{"compound": "BiInS2", "space_group": "P21/m, No. 11", "method": "r²SCAN+rVV10", "energy above hull [meV/atom]": 158, "cohesive energy [eV/atom]": 3.26, "density [g/cm³]": 5.83, "formation energy with spin-orbit coupling [eV/atom]": -0.365}
{"compound": "Cu5MnBr12", "space_group": "C2/m, No. 12", "method": "r²SCAN+U+rVV10", "hole density of states mass [m_e]": 6.6, "effective density of valence states at 300 K [per cm³]": 4.3e+20, "distance to the next valence band of its spin [eV]": 0.01}
{"compound": "Ru2B3", "space_group": "P63/mmc, No. 194", "method": "r2SCAN meta-GGA", "remark": "metallic, and in good metals electrons carry most of the heat", "electronic thermal conductivity by Wiedemann Franz at 300 K [W/(m K)]": 140, "bulk over shear modulus": 1.67, "longitudinal sound speed [km/s]": 8.27, "transverse sound speed [km/s]": 4.77, "mean sound speed [km/s]": 5.30, "Debye temperature [K]": 749, "minimum lattice thermal conductivity [W/(m K)]": 2.2}
{"compound": "NaBaUCl6", "space_group": "P-31c, No. 163", "method": "r²SCAN+U", "electron density of states mass [m_e]": 6.1, "effective density of conduction states at 300 K [per cm³]": 3.7e+20, "distance to the next conduction band of its spin [eV]": 0.00, "distance to the conduction bottom of the other spin [eV]": 0.45, "hole density of states mass [m_e]": 38, "effective density of valence states at 300 K [per cm³]": 5.9e+21}
{"compound": "Rh5Ga2Al", "space_group": "Pbam, No. 55", "method": "r2SCAN meta-GGA", "unscreened plasma energy of free electrons [eV]": 2.81, "least unscreened plasma energy over polarisations [eV]": 2.14, "lowest plasmon [eV]": 19.58, "plasmonic quality −ε1/ε2 at 633 nm": 0.11, "sunlight absorbed by an opaque piece [%]": 37, "daylight through a 10 nm film [%]": 17}
{"compound": "TaFeRuZn", "space_group": "F-43m, No. 216", "method": "r2SCAN meta-GGA", "electrons per atom (filled shells, Zn 3d)": 9.9, "band centre from the Fermi level (filled shells, Zn 3d) [eV]": -7.15}
{"compound": "Ba2BiInSe5", "space_group": "Cmc21, No. 36", "method": "r²SCAN+rVV10", "mean Bader charge (Ba) [e]": 1.46, "mean Bader charge (Bi) [e]": 1.14, "mean Bader charge (In) [e]": 1.09, "mean Bader charge (Se) [e]": -1.03}
{"compound": "Pd9AgZn2", "space_group": "P4/mmm, No. 123", "method": "r2SCAN meta-GGA", "shear modulus [GPa]": 40.2, "Young's modulus [GPa]": 111, "Poisson ratio": 0.39, "density [g/cm³]": 11.2, "hydrostatic bulk modulus [GPa]": 166, "universal anisotropy index": 1.9}
{"compound": "tellurium(IV) oxide", "space_group": "P-1, No. 2", "method": "r²SCAN shifted to the HSE06 gap", "onset of direct absorption at 1 per μm [eV]": 3.94, "calculated onset above band gap [eV]": 0.13, "onset of direct absorption at 10 per μm [eV]": 4.27, "direct absorption at 589 nm [per μm]": 0.00, "efficiency of an ideal solar cell 0.5 μm thick by direct absorption [%]": 0.1}
{"compound": "YCo4Zn", "space_group": "F-43m, No. 216", "method": "r2SCAN meta-GGA", "nearest neighbours (Co–Co) [Å]": 2.45, "nearest neighbours (Co–Zn) [Å]": 2.87, "nearest neighbours (Y–Co) [Å]": 2.87}
{"compound": "LaCoRu", "space_group": "Imma, No. 74", "method": "r2SCAN meta-GGA", "bulk modulus [GPa]": 99}
{"compound": "Ba2Lu2O5", "space_group": "P4/mmm, No. 123", "method": "HSE06 hybrid DFT", "calculated least direct gap [eV]": 3.43, "calculated band gap with spin-orbit coupling [eV]": 3.43, "calculated least direct gap with spin-orbit coupling [eV]": 3.43}
{"compound": "SrRh6Sn3Sb", "space_group": "P-6m2, No. 187", "method": "r2SCAN meta-GGA", "width of hyperbolic range [eV]": 0.00, "mean interband ε2 from 800 to 2500 nm": 34}
{"compound": "YCuS2", "space_group": "P3m1, No. 156", "experiment": "YCuS2 (Pnma): volume = 21.06 Å³/atom (diffraction)", "method": "r2SCAN meta-GGA", "volume [Å³ per atom]": 20.2}
{"compound": "Ta2AuZn", "space_group": "P4mm", "method": "r2SCAN meta-GGA", "electrons per atom (filled shells, Ta 5d)": 4.2, "band centre from the Fermi level (filled shells, Ta 5d) [eV]": -2.10, "electrons per atom (filled shells, Au 5d)": 9.6, "band centre from the Fermi level (filled shells, Au 5d) [eV]": -5.31, "electrons per atom (filled shells, Zn 3d)": 9.9, "band centre from the Fermi level (filled shells, Zn 3d) [eV]": -7.60}
{"compound": "LaNiRhGaSb", "space_group": "P4/nmm", "method": "r2SCAN meta-GGA", "plasma frequency [eV]": 3.23, "rms Fermi velocity [×10⁵ m/s]": 3.89, "resistivity times mean free path [×10⁻¹⁶ Ω m²]": 20.2, "lowest plasma frequency [eV]": 2.57, "highest plasma frequency [eV]": 3.52, "resistivity times mean free path along best axis [×10⁻¹⁶ Ω m²]": 18.1}